First-principles data

orthorhombic Br3Cl3Cs2Sn2 (space group Pmm2, #25), (001)-plane biaxial strain: -1.2%; MS2; direction-averaged hole mass mh (harmonic mean) 0.101 m₀
rhombohedral In3N5Y2 (space group R-3m, #166); AM05 (remark: doubtful); direction-averaged hole mass mh (harmonic mean) 0.693 m₀
orthorhombic CuFeY (space group Imma, #74); GGA-PBE (remark: doubtful); average DOS within approximately ±0.2 eV of the Fermi level 1.198 states/eV per atom
trigonal Al4GaIn7N12 (space group P3m1, #156); vdW-DF-cx; direction-averaged hole mass mh (harmonic mean) 0.242 m₀
Y2Si3O9 (space group P63/mcm), on the lattice of La2Si3O9; GGA-PBE; direction-averaged hole mass mh (harmonic mean) 3.008 m₀
dhcp Al (space group P63/mmc), +3% biaxial strain in the (0001) plane, other dimensions held; GGA-PBEsol; average nearest-neighbor distance 2.877 Å; shortest Al–neighbor distance in the first coordination shell 2.877 Å; longest Al–neighbour distance in the first coordination sphere 2.922 Å
HfSiO4 (space group C2); GGA-PBEsol; direction-averaged hole mass mh (harmonic mean) 1.496 m₀
tetragonal ordered Hf0.5Zr0.5O2 (space group I41/a, #88), [001] axis strained uniaxially by -2.4%; PET-OMat-S (machine-learned potential); atomic volume 11.2 Å^3/atom
ilmenite-type magnesium metastannate; MACE-MPA-0 (machine-learned potential); Hill shear modulus 74.69 GPa; Young's modulus (Voigt–Reuss–Hill average) 191.7 GPa; second-order elastic constant C11 279.4 GPa; second-order elastic constant C12 116.5 GPa; second-order elastic constant C13 83.01 GPa; second-order elastic constant C33 219.7 GPa
rhombohedral BFO (space group R3c, #161), (0001)-plane biaxial strain: +3.6%; mBJ; CBM effective mass 3.89 m₀
cubic ScN (scandium mononitride) (space group Fm-3m, #225), [111] axis strained uniaxially by -1%; GGA-PBE; average DOS within approximately ±0.2 eV of the Fermi level 0.027 states/eV per atom
tetragonal LiFePO4 (LFP) (space group I-4, #82), nonmagnetic calculation; PBEsol+U; atomic volume 11.8 Å^3/atom [lab value: LiFePO4 (Pnma): volume = 10.39 Å³/atom (293 K, diffraction)]